Sn3Ge2C7 [P3m1]
functional: mTASK
density of states within about 0.4 eV of the Fermi energy: 0.037 states/eV per atom

monoclinic As3CuGe2 [Cc], at 1.5 GPa
functional: MACE-MPA-0 (machine-learned potential)
V/N: 21.9 Å3/atom

monoclinic Ir6PdPtSi4 [Pm]
functional: r2SCAN+rVV10
density of states within about 0.4 eV of the Fermi energy: 0.470 states/eV per atom

rhombohedral Be3Cd4S6Se [R3m]
functional: r²SCAN
computed band gap E_g: 1.29 eV

tetragonal Cs3O8W [I-42m]
functional: revTPSS
density of states within about 0.4 eV of the Fermi energy: 0.394 states/eV per atom

trigonal CoMn2Pt5 [P3m1]
functional: SevenNet-l3i5 (machine-learned potential)
compression modulus: 113 GPa

orthorhombic Ag2InSbSe4 [Ama2]
functional: HSE06
mass per unit volume: 5.436 g/cm^3
average nearest-neighbor distance ⟨d_NN⟩: 2.601 Å
lattice parameter along the a axis: 8.348 Å
b lattice parameter: 8.514 Å
lattice parameter c: 13.21 Å

Mg3ZnTi2Si2O12 [P1]
functional: SevenNet-l3i5+D3(BJ) (machine-learned potential)
remark: without LO-TO splitting
highest-frequency Γ mode without LO–TO splitting: 976 1/cm

Sn2ZrPbO6 [P4mm], at 5 GPa
functional: GGA-PBEsol
remark: doubtful
direction-averaged hole mass m_h (harmonic mean): 0.679 m_e

monoclinic CuIrTiW [Pm], on the lattice of TiWNiCu
functional: r²SCAN
density of states within about 0.2 eV of the Fermi energy: 0.596 states/eV per atom

RhTeCl [C2/m], +3.6% shear strain between [001] and [010]
functional: PBEsol+DMFT
long-time d-shell moment in the paramagnet (maximum over sites): 0.020 μ_B
largest instantaneous d-shell magnetic moment: 1.145 μ_B

hexagonal C2CsNiRb [P-6m2]
functional: HSE06
V/N: 26.0 Å3/atom

orthorhombic AlCu2Rh2Ti3 [Pmm2], on the lattice of Ti3Co2Cu2Al
functional: r²SCAN
density of states within about 0.2 eV of the Fermi energy: 0.676 states/eV per atom

layered perovskite Ca3O7Ti2, -0.75% biaxial strain in the (001) plane
functional: rigid-ion Morse (force field)
elastic strain energy: 1.212 meV/atom
average in-plane stress (σ_xx + σ_yy)/2 (tensile > 0): -2.169 GPa

orthorhombic CoIr2W [Cmcm]
functional: r²SCAN
V/N: 13.6 Å3/atom

Rb3SbF6 [R3], +2% biaxial strain in the (0001) plane, other dimensions held
functional: GGA-PBEsol
conduction-band effective mass: 2.08 m_e

monoclinic LaNaO6Zr2 [C2/c]
functional: N12
remark: doubtful
direction-averaged hole mass m_h (harmonic mean): 6.484 m_e

orthorhombic HfNO2Y [I2_12_12_1]
functional: GGA-PBEsol
conduction-band effective mass: 0.54 m_e

AgAu5Sn4Sb4 [P-1]
functional: SOGGA
density of states within about 0.4 eV of the Fermi energy: 0.389 states/eV per atom

orthorhombic Al6Co5Mn [Cmmm]
functional: r²SCAN
density of states within about 0.4 eV of the Fermi energy: 0.418 states/eV per atom
spin polarization ratio near the Fermi energy: 32.87 %
largest atomic spin magnetic moment: 3.254 μ_B

rhombohedral AlBiBr6 [R-3]
functional: r²SCAN
V/N: 29.6 Å3/atom
experiment: AlBiBr6 (P-1): volume = 33.22 Å³/atom (diffraction)

A15 AuV3 [Pm-3n], +0.75% biaxial strain in the (111) plane
functional: r²SCAN
lattice parameter along the a axis: 4.855 Å
mass per unit volume: 10.15 g/cm^3
average nearest-neighbor distance ⟨d_NN⟩: 2.498 Å
shortest V–X distance (X in the first shell): 2.427 Å
d_max from V to its first coordination shell: 3.006 Å
out-of-plane strain normal to (111): -0.882 %
experiment: unstrained AuV3 (A15, Pm-3n): a = 4.883 Å

hexagonal AgGa3PdRhY3 [P-6], +1.5% uniaxial strain along [11-20]
functional: GGA-PBEsol
density of states within about 0.2 eV of the Fermi energy: 0.768 states/eV per atom
elastic strain energy: 1.073 meV/atom
uniaxial stress (+ tensile, − compressive): 1.015 GPa

monoclinic Cl6GaSc [C2]
functional: rev-vdW-DF2
direction-averaged hole mass m_h (harmonic mean): 1.629 m_e
median optical transition energy: 8.020 eV

orthorhombic B4CrV [Pmma], on the lattice of VWB4
functional: GGA-PBEsol
density of states within about 0.4 eV of the Fermi energy: 0.545 states/eV per atom
spin polarization ratio near the Fermi energy: 22.19 %
shear modulus (VRH average): 175.2 GPa
modulus of elasticity (Hill average): 404.1 GPa
largest atomic spin magnetic moment: 1.385 μ_B
ν (Hill average): 0.153

tetragonal Ag3K2LiO8V2 [P-4], -2% biaxial strain in the (001) plane
functional: GW (G0W0@r2SCAN)
computed lowest direct band-gap energy E_dir: 3.449 eV

cubic Ag4BiIn [F-43m]
functional: r²SCAN
V/N: 20.9 Å3/atom

tetragonal AlFe2Ir2SnTi2 [P-4m2], -1% uniaxial strain along [110]
functional: HSE06
V/N: 14.0 Å3/atom

orthorhombic BiO2SeY [Cmcm], +2.4% biaxial strain in the (100) plane
functional: M06-SX
computed lowest direct band-gap energy E_dir: 2.836 eV

rhombohedral PrRbS2 [R-3m]
functional: PBEsol+U+SOC
largest atomic spin magnetic moment: 1.863 μ_B
largest absolute orbital contribution to an atom's magnetic moment: 1.117 μ_B

trigonal Al4As6BGa [P3m1]
functional: r2SCAN+D3(BJ)
remark: doubtful: it includes the strain energy of another functional's geometry
ΔH_f: -0.38 eV per atom

monoclinic C7H8P4Te [P2_1]
functional: r2SCAN+D3(BJ)
conduction-band effective mass: 4.04 m_e